DFT results

GGA-PBEsol gives a (001)-oriented film of AlCuCo2 (thickness t ≈ 8 Å (ordered-cell indices)) a total magnetic moment per atom of 0.58 μ_B/atom.

vdW-DF-cx predicts that a two-dimensional crystal of VBiC2 (space group P3m1) (number of layers: 2) has a DOS within ~0.2 eV of EF of 0.523 states/eV per atom.

SevenNet-l3i5 (machine-learned potential) gives iridium dioxide (space group P4_2/mnm) a V/N of 11.0 Å³ per atom. As measured, it has a volume of 10.68 Å³/atom (diffraction).

GGA-PBEsol gives the (100) surface plane of TiWO4 (space group Pmn2_1) (4.3 Å thick film) a DOS within ~0.2 eV of EF of 0.393 states/eV per atom.

GGA-PBE gives the (110) surface plane of orthorhombic tridymite (silicon dioxide) (space group C222_1) (4.4 Å thick film) an average distance from each atom to its closest neighbor of 1.639 Å, a vertical distance between the film's topmost and bottommost nuclei of 2.285 Å and a shortest interatomic distance d_min of 1.618 Å.

PET-MAD-S 1.6+D3(BJ) (machine-learned potential) gives a sheet of In2SeS (space group R3m) (1 layer) a cleavage energy Ecl of 0.30 J/m^2.

vdW-DF-cx predicts that RuNiAl2 (space group P4/mmm) (remark: doubtful: it includes the strain energy of another functional's geometry) has an E_form of -0.67 eV atom⁻¹.

optB88-vdW predicts that O on the N site (next to 2 Nb and 4 Ta) in ordered Ta0.5Nb0.5N (space group Pmm2) (12.5% O-doped) (remark: doubtful) has a DOS within ~0.4 eV of EF of 0.159 states/eV per atom.

r²SCAN gives ZB indium(III) phosphide a V/N of 25.7 Å³ per atom. Measurements on it find a volume of 25.41 Å³/atom (diffraction).

DFT-LDA gives the (110) surface plane of rock-salt calcium monotelluride (11.1 Å thick film) a calculated lowest direct band-gap energy E_dir of 1.234 eV.

GGA-PBEsol predicts that the (0001) surface of ilmenite-type MnNiO3 (space group R-3) (9.1 Å film) (remark: not the ground state; doubtful) has a maximum local spin moment of 2.832 μB.

GGA-PBE gives the (11-20) surface plane of ZnHgCdS3 (space group P3m1) (6.1 Å thick film) a calculated band gap of 1.56 eV.

GGA-PBEsol gives the (110) surface plane of metacinnabar (mercuric sulfide) (6.2 Å thick film) a surface energy σ of 0.27 J/m^2.

r²SCAN predicts that a neutral vacancy on the S sublattice (site 1 of 2) in ordered PbS0.6Se0.4 (space group C2/m) (pure-element reservoirs, 30-atom supercell) has a defect formation enthalpy ΔHf of 2.41 eV.

HSE06@PBE gives Re3Te2Se2Br (space group P-1) a calculated lowest direct band-gap energy E_dir of 1.448 eV.

optB88-vdW gives vanadium on the Ti site (site 2 of 2) in TaTi2HfSi8 (space group Pm) (1 in every 4 substituted) a DOS within ~0.4 eV of EF of 0.411 states/eV per atom.

GGA-PBEsol predicts that Ga6As5N (space group P31m) has a V/N of 20.3 Å³ per atom.

HSE06@PBE gives Ca2PbO4 (space group Pbam) a calculated band gap of 2.57 eV. As measured, Ca2PbO4 (Pbam) has an optical gap of 2.94 eV (from a Tauc plot, at an unstated temperature, by diffuse reflectance, on a powder).

PW91 gives the (11-20) surface plane of silver indium ditelluride (space group R3m) (9.2 Å thick film) an E_vac − E_CBM of 4.36 eV.

optB88-vdW predicts that the (11-20) surface plane of nickel monoaluminide (space group R-3m) (8.2 Å thick film) (remark: doubtful: it includes the strain energy of another functional's geometry) has a surface energy σ of 1.72 J/m^2.

GGA-PBEsol gives a neutral O interstitial in AgMoRb2Cl6 (space group Fm-3m) (pure-element reservoirs, 30-atom supercell) (remark: doubtful) a defect formation enthalpy ΔHf of 2.56 eV.

GGA-PBEsol gives a neutral vacancy on the O sublattice (next to 3 In and 1 Zn) in indium gallium zinc oxide (space group R3m) (pure-element reservoirs, 28-atom supercell) a defect formation enthalpy ΔHf of 4.19 eV.

MACE-MPA-0 (machine-learned potential) predicts that Ni2GeSi (space group Pmm2) has a V/N of 12.4 Å³ per atom.

GGA-PBE gives the (110) surface plane of ordered W0.6Mo0.4 (space group I4/mmm) (8.9 Å thick film) (remark: doubtful: it includes the strain energy of another functional's geometry) a surface energy σ of 3.23 J/m^2.

GGA-PBE gives the (010) surface plane of ordered In0.25Ga0.25Al0.5P (space group Cm) (9.8 Å thick film) an E_vac − E_CBM of 4.46 eV.

GGA-PBEsol predicts that a neutral O interstitial in ordered W0.6Mo0.4N (space group P-6m2) (pure-element reservoirs, 40-atom supercell) has a defect formation enthalpy ΔHf of 0.70 eV.

HSE06@PBE predicts that the (010) surface plane of Al2B3P5 (space group Cm) (5.1 Å thick film) has a VBM depth below vacuum of 5.47 eV.

PBEsol+D3(BJ) predicts that rock-salt lanthanum monosulphide (space group Fm-3m) has a DOS within ~0.2 eV of EF of 0.526 states/eV per atom and an average vF of 7.436 10⁵ m/s.

rigid-ion Morse (force field) predicts that the (001) surface plane of alpha-PbO2-type germanium oxide (7.2 Å thick film) has a surface energy σ of 2.03 J/m^2.

optB88-vdW predicts that Cd on the Ga site in ordered Ga0.5Al0.5 (space group Aem2) (1 in every 16 substituted) has a DOS within ~0.4 eV of EF of 0.236 states/eV per atom.

DFT-LDA gives the (100) surface plane of NiPtGe2 (space group Pmn2_1) (5.3 Å thick film) a vacuum work function of 4.84 eV.

PET-OMAD-S (machine-learned potential) gives the (010) surface plane of Al3NPSb (space group Cm) (3.6 Å thick film) a surface energy σ of 0.55 J/m^2.